{"formula": "trigonal Ta3TiV2C6", "sg": "#156", "xc": "DFT-HSE06", "calculated band-gap energy [eV]": 0.00}
{"formula": "cubic Ti3W5", "sg": "#229", "xc": "vdW-DF2", "minimum optical phonon frequency ω_min at the Γ point (imaginary modes negative) [cm⁻¹]": 102.7}
{"formula": "tetragonal Pb2TiSiO6", "sg": "#123", "xc": "DFT-PBEsol", "V/N [Å³ per atom]": 11.2}
{"formula": "rhombohedral SrCO3", "sg": "#160", "case": "-1% strain applied along the [1-100] axis", "xc": "r2SCAN+D3(BJ)-ATM", "remark": "without LO-TO splitting", "top zone-centre optical mode [cm⁻¹]": 1447, "expt.": "unstrained SrCO3 (Pnma): highest zone-centre phonon = 1546 cm⁻¹ (298 K, Raman spectroscopy)"}
{"formula": "Ge3Sn3S4Se2", "sg": "P3m1", "xc": "PET-OMat-S (machine-learned potential)", "remark": "without LO-TO splitting", "top zone-centre optical mode [cm⁻¹]": 247}
{"formula": "monoclinic ordered VSeBr0.75Cl0.25", "sg": "#8", "xc": "r2SCAN+D3(BJ)", "bulk modulus [GPa]": 32}
{"formula": "trigonal Pt3Se4Te2", "sg": "#156", "xc": "HSE06+D3(BJ)", "remark": "without LO-TO splitting", "top zone-centre optical mode [cm⁻¹]": 233}
{"formula": "orthorhombic RbNa2H3", "sg": "#71", "case": "+1.5% strain applied along the [001] axis", "xc": "DFT-r2SCAN", "minimum optical phonon frequency ω_min at the Γ point (imaginary modes negative) [cm⁻¹]": 74.78}